{"compound": "SrSe2", "space_group": "I4/mcm, no. 140", "method": "HSE06@PBE", "theoretical smallest valence-to-conduction band gap at the same k-point [eV]": 2.406}
{"compound": "ordered Ge0.5Sn0.5O", "space_group": "P4mm, no. 99", "method": "rev-vdW-DF2", "formation energy per atom [eV/atom]": -1.33}
{"compound": "TaNb2W3C5", "space_group": "Cm, no. 8", "method": "PBEsol", "density of states within about 0.4 eV of the Fermi energy [states/eV per atom]": 0.387}
{"compound": "Pt2Pb7Sn", "space_group": "Cm, no. 8", "system": "+1% biaxial strain parallel to (001)", "method": "PBE", "remark": "doubtful: the k-mesh, or the interpolation on it, may be too coarse", "density of states within about 0.2 eV of the Fermi energy [states/eV per atom]": 0.538}
{"compound": "Ti2ZnN2", "space_group": "P4mm", "method": "PET-OMAD-S (machine-learned potential)", "bulk modulus B [GPa]": 105}
{"compound": "LiPbAlAs2", "space_group": "Pmmm, no. 47", "method": "PBE", "density of states within about 0.2 eV of the Fermi energy [states/eV per atom]": 0.463}
{"compound": "MgSiAs2O8", "space_group": "Amm2, no. 38", "method": "MACE-MPA-0+D3(BJ) (machine-learned potential)", "wavenumber of the lowest-lying optical phonon at the Brillouin zone centre (negative if imaginary) [1/cm]": 115.4}
{"compound": "ordered Cd0.5Hg0.5Se0.25Te0.75", "space_group": "Cm, no. 8", "method": "PET-MAD-S 1.6+D3(BJ) (machine-learned potential)", "modulus of rigidity (Hill average) [GPa]": 10.51, "Young's modulus E in the Hill approximation [GPa]": 29.12, "Voigt-Reuss-Hill Poisson ratio ν_VRH": 0.385, "longitudinal wave velocity of the polycrystalline aggregate [km s⁻¹]": 2.874, "polycrystalline shear wave velocity [km s⁻¹]": 1.244, "Debye temperature from elastic constants [K]": 130.1}
{"compound": "SnGe3S2Se2", "space_group": "Pm", "system": "+0.8% biaxial strain in the (001) plane", "method": "LDA", "theoretical smallest valence-to-conduction band gap at the same k-point [eV]": 0.940}
{"compound": "LaSi2NbO8", "space_group": "I-4m2, no. 119", "system": "+0.8% biaxial strain parallel to (100)", "method": "PBE", "hole eff. mass (directional harmonic avg.) [m0]": 1.226}
{"compound": "SnTiC2", "space_group": "R-3m", "system": "at 3 GPa", "method": "SevenNet-l3i5 (machine-learned potential)", "cell volume per atom [A^3/atom]": 11.6}
{"compound": "rock salt scandium(III) nitride", "space_group": "Fm-3m, no. 225", "system": "-2.4% [110] uniaxial strain", "method": "PBEsol", "cell volume per atom [A^3/atom]": 11.0, "observed": "unstrained ScN (Fm-3m): volume 11.46 Å³/atom (diffraction)"}
{"compound": "delafossite AuAlO2", "space_group": "R-3m, no. 166", "method": "PBE", "C13 [GPa]": 87.86, "C33 [GPa]": 450.0, "C44 [GPa]": 35.08, "Voigt-Reuss-Hill Poisson ratio ν_VRH": 0.315, "longitudinal wave velocity of the polycrystalline aggregate [km s⁻¹]": 5.369, "polycrystalline shear wave velocity [km s⁻¹]": 2.791}
{"compound": "Al3V3N8", "space_group": "R3, no. 146", "method": "LAK", "theoretical band gap [eV]": 0.48}
{"compound": "tetragonal barium metatitanate", "space_group": "P4mm, no. 99", "system": "lattice parameters set to PbTiO3 values", "method": "AM05", "remark": "doubtful: it relaxed to a cell whose proportions differ from the given one's by over 8%", "theoretical smallest valence-to-conduction band gap at the same k-point [eV]": 2.709, "observed": "unstrained BaTiO3 (tetragonal, P4mm): smallest direct gap 3.13 eV (single crystal, 298 K, from k^2 extrapolation, optical absorption edge)"}
{"compound": "FeCo3PtNi3", "space_group": "P-4m2, no. 115", "system": "-0.8% [001] uniaxial strain", "method": "PBEsol", "density of states within about 0.2 eV of the Fermi energy [states/eV per atom]": 1.015, "spin polarisation near the Fermi level [%]": -61.37, "maximum local spin moment [Bohr magnetons]": 2.661, "strain energy per atom [meV/atom]": 0.361, "uniaxial tensile stress (negative in compression) [GPa]": -1.397}